fluorite-type PtAl2 in Fm-3m, Hg substituting for Al, 1 in 16 / WC (remark: doubtful: it includes the strain energy of another functional's geometry) / ΔE<sub>sub</sub> 1.57 eV
Heusler MgNi2In in Fm-3m, (110) surface, 8.6 Å film / PET-MAD-S 1.6 (machine-learned potential) / surface formation energy 1.24 J m⁻²
CaN<sub>2</sub>Sn in R-3m, rhombohedral / GGA-PBEsol / θ<sub>D</sub> from elastic constants 568.6 K
Mn<sub>5</sub>Si<sub>3</sub> in P6<sub>3</sub>/mcm, hexagonal, point defect Cu<sub>Mn</sub> (15-fold site), 1/20 substitution / HSE06 hybrid DFT (remark: doubtful) / ΔE<sub>sub</sub> -25.73 eV
Co<sub>5</sub>TaTi<sub>6</sub> in Immm, orthorhombic, neutral point defect V<sub>Ti</sub> (next to 7 Co, 1 Ta and 6 Ti), 24 atoms/cell / r2SCAN meta-GGA (remark: doubtful) / total magnetic moment per cell 6.287 μB
ordered CdSe<sub>0.5</sub>Te<sub>0.5</sub> in Pmn2<sub>1</sub>, orthorhombic, (010)-oriented surface, film thickness 8.9 Å / TPSS / E<sub>vac</sub> − E<sub>CBM</sub> 4.01 eV
As<sub>2</sub>CsO<sub>8</sub>Ta in C2/m, monoclinic / HSE06 hybrid DFT / ΔH<sub>f</sub> -1.94 eV atom⁻¹
CaMgCu in P4/nmm, (100) surface, 12.7 Å film / HSE06 hybrid DFT / D(E) averaged from about 0.2 eV below to about 0.2 eV above E<sub>F</sub> 0.470 states/eV per atom
Nb<sub>2</sub>O<sub>3</sub> in C2/c, monoclinic, (001)-oriented surface, film thickness 9.2 Å / GGA-PBEsol / D(E) averaged from about 0.2 eV below to about 0.2 eV above E<sub>F</sub> 0.579 states/eV per atom
γ′-Fe<sub>3</sub>NPt / GGA-PBEsol / volume 11.0 Å³ per atom
Co<sub>2</sub>InY in Pmma, orthorhombic, (001)-oriented surface, film thickness 7.1 Å / HISS (remark: doubtful: it includes the strain energy of another functional's geometry) / surface formation energy 1.00 J m⁻²
BaGaO<sub>8</sub>P<sub>2</sub> in P-3, trigonal, neutral point defect Ga<sub>i</sub>, 36-atom simulation cell, with respect to the elemental phases / r2SCAN meta-GGA / formation enthalpy -6.60 eV
Y3AuZn2Al3 in P-62m / DFT-LDA (remark: doubtful: it includes the strain energy of another functional's geometry) / ΔH<sub>f</sub> -0.63 eV atom⁻¹
CoFe<sub>4</sub>Mn in P3m1, trigonal, (11-20)-oriented surface, film thickness 6.1 Å / GGA-PBEsol (remark: doubtful) / surface formation energy 3.37 J m⁻²
VMo2TaS8 in P-6m2, neutral Ta-on-Mo antisite, 36-atom cell, from the pure elements / SevenNet-0 (machine-learned potential) (remark: doubtful: it includes the strain energy of another functional's geometry) / formation enthalpy -0.46 eV
ZrReSe4, bismuth at the rhenium position (BiRe) in a sheet, 1/6 substitution / r2SCAN+D3(BJ)-ATM / D(E) averaged from about 0.4 eV below to about 0.4 eV above E<sub>F</sub> 0.364 states/eV per atom
Al<sub>2</sub>In in P-3m1, trigonal / WC (remark: doubtful: it includes the strain energy of another functional's geometry) / ΔH<sub>f</sub> 0.14 eV atom⁻¹
Au<sub>5</sub>Cu<sub>4</sub>, (001)-oriented film, roughly 7 Å in thickness, outermost Au sites occupied by Ag / HSE06 hybrid DFT / D(E) averaged from about 0.2 eV below to about 0.2 eV above E<sub>F</sub> 0.195 states/eV per atom
PtS in P4<sub>2</sub>/m, tetragonal, point defect Ca<sub>Pt</sub> (site 3 of 3), dopant: Ca, 3.12% / HSE06 hybrid DFT / calculated max. energy gap near E<sub>F</sub> 1.272 eV / calculated E<sub>gap</sub> (HOMO-LUMO) 1.272 eV; vs lab value: undoped PtS (P42/mmc): band gap 1.4 eV (powder, diffuse reflectance)
GeMgSr in Pnma, orthorhombic / PET-MAD-S 1.6 (machine-learned potential) / volume 25.7 Å³ per atom
RhZn, (110)-oriented film, roughly 10 Å in thickness, outermost Rh sites occupied by Ag / GGA-PBEsol / vacuum work function 4.77 eV
O<sub>2</sub>Sn in Pnma, orthorhombic, (001)-oriented surface, film thickness 11.3 Å / HSE06 hybrid DFT / mean NN distance 2.057 Å / film thickness measured between the outermost atomic centers 11.04 Å / shortest interatomic distance 1.946 Å
Ge<sub>2</sub>O<sub>3</sub> in R-3, rhombohedral / r2SCAN+rVV10 / m<sub>h</sub>* (harmonic average over directions) 0.676 m_e
LaNiP in P6<sub>3</sub>/mmc, hexagonal, point defect Pd<sub>Ni</sub>, 1/12 substitution / HSE06 hybrid DFT (remark: doubtful: it includes the strain energy of another functional's geometry) / ΔE<sub>sub</sub> -0.61 eV